First-principles data

DFT-LDA predicts that Sn2Ge2TeSSe2 (space group Pm, #6) (superlattice with a 1 + 1 repeat) has a mean electron effective mass of 0.22 electron masses.
As measured, Ir (Fm-3m) has a product of resistivity and mean free path of 3.8 10⁻¹⁶ Ω m² (film, 295 K, by Fuchs' model, Fuchs-Sondheimer fit of resistivity against thickness). DFT (PBE) predicts that fcc Ir (space group Fm-3m) has a density of states within about 0.4 eV of the Fermi level of 0.992 states/eV per atom, a Drude plasma energy (mean over directions) of 10.37 eV and a resistivity times mean free path, ρλ (mean over directions) of 3.745 10⁻¹⁶ Ω m².